Calculated properties

[HSE03] Sn2ZnO3, 2D slab: theoretical E_gap = 2.99 eV
[SCAN] Pt2Sn (P6_3/mmc, hexagonal), at 10 GPa: theoretical E_gap = 0.00 eV
[LAK] ScNbO4 (P-4m2, tetragonal), fixed YNbO4 cell: theoretical E_gap = 2.33 eV; vs experiment: ScNbO4 (P2/c): optical gap 4.8 eV (from a fit with excitons, not a Tauc plot, at room temperature, by diffuse reflectance, on a powder)
[DFT-PBEsol] MnSe (P6_3/mmc, hexagonal), fixed MnTe cell: theoretical E_gap = 0.00 eV; vs experiment: unstrained MnSe (NaCl type, Fm-3m): band gap 2.5 eV
[DFT-PBEsol] YCo5 (P6/mmm, hexagonal), biaxially strained by +0.75% in the (0001) plane: theoretical E_gap = 0.00 eV
[HSE06@PBE] CaF2 (P4_2/mnm, tetragonal), at 2.5 GPa: theoretical E_gap = 9.27 eV; vs experiment: CaF2 (Fm-3m) at ambient pressure: band gap 12.0 eV
[DFT-PBEsol] TaWO5 (Amm2, orthorhombic), biaxially strained by +4.5% in the (100) plane: theoretical E_gap = 0.00 eV
[GFN1-xTB (tight binding)] β-Si3N4 (P6_3/m, hexagonal), biaxially strained by -1% in the (10-10) plane: theoretical E_gap = 4.82 eV; vs experiment: unstrained Si3N4 (amorphous): band gap 5.0 eV (298 K)
[PBE0@PBE] W2S3Se, sheet, +4% biaxial strain in its plane: theoretical E_gap = 2.03 eV
[DFT (LDA)] CdCl2 (R-3m, rhombohedral): theoretical E_gap = 3.14 eV; vs experiment: band gap 6.4 eV (single crystal, near-normal-incidence reflectance)
[hybrid DFT (HSE06)] TiOsTe (F-43m, cubic): theoretical E_gap = 1.32 eV
[DFT (r2SCAN)] ScZrTaV (Pmm2, orthorhombic), biaxially strained by +1.5% in the (001) plane: theoretical E_gap = 0.00 eV
[B3LYP] CuInCl4 (P2/m, monoclinic): theoretical E_gap = 2.35 eV
[HSE06@PBE] rock-salt KI, at 6 GPa: theoretical E_gap = 5.29 eV; vs experiment: KI (Fm-3m) at ambient pressure: band gap 6.1 eV
[HSE06@PBE] ordered Ga0.75Al0.25As (Cm, monoclinic): theoretical E_gap = 1.47 eV; vs experiment: Ga0.75Al0.25As (alloy, F-43m): band gap 1.81 eV (film, 300 K, direct, reflectivity)
[hybrid DFT (HSE06)] ordered Ba0.5Sr0.5F2 (P4/mmm, tetragonal): theoretical E_gap = 8.41 eV
[DFT-PBE] TaNb2N3 (P3m1, trigonal): theoretical E_gap = 0.00 eV
[HSE06@PBE] Hf3Si3N8 (R3): theoretical E_gap = 4.13 eV
[DFT-PBEsol] C15 NbCr2 (Fd-3m, cubic), biaxially strained by +3% in the (001) plane: theoretical E_gap = 0.00 eV
[HSE06@PBE] Sn2SO, 2D slab, -1% in-plane biaxial strain: theoretical E_gap = 2.02 eV
[DFT-PBE] CdBi2 (P6/mmm, hexagonal): theoretical E_gap = 0.00 eV
[DFT-PBE] ZrTa2 (Fd-3m): theoretical E_gap = 0.00 eV
[DFT (LDA)] Ga2AlP3 (Imm2, orthorhombic): theoretical E_gap = 1.48 eV
[DFT-PBEsol] Zn3Al5 (P2/m, monoclinic), fixed Cd3Al5 cell: theoretical E_gap = 0.00 eV
[DFT-PBEsol] rock-salt InTe, at 0.5 GPa: theoretical E_gap = 0.00 eV; vs experiment: InTe (tetragonal TlSe-type, I4/mcm) at ambient pressure: band gap 0.4 eV (77 K, scanning tunnelling spectroscopy)
[DFT (r2SCAN)] Rb3PBr6 (Fm-3m), at 1 GPa: theoretical E_gap = 2.77 eV
[DFT (LDA)] NbMoIr6 (P-6m2, hexagonal), at 2.5 GPa: theoretical E_gap = 0.00 eV
[PBE0@PBE] Na3As-type Rb3Sb, biaxially strained by +2.4% in the (0001) plane: theoretical E_gap = 1.24 eV; vs experiment: unstrained Rb3Sb (β, Fm-3m): band gap 1.0 eV
[DFT-PBE] In3GaS4, sheet, on the lattice of In3GaSe4: theoretical E_gap = 1.01 eV
[HSE06@PBE] AsSbSeTe2 (R3m, rhombohedral) (remark: doubtful: the step to a band edge, which was taken from another method's bands, may not hold here): theoretical E_gap = 0.26 eV
[DFT (r2SCAN)] TaMoTe4 (Pm, monoclinic): theoretical E_gap = 0.00 eV
[HSEsol] SnSSe, 2D slab: theoretical E_gap = 0.75 eV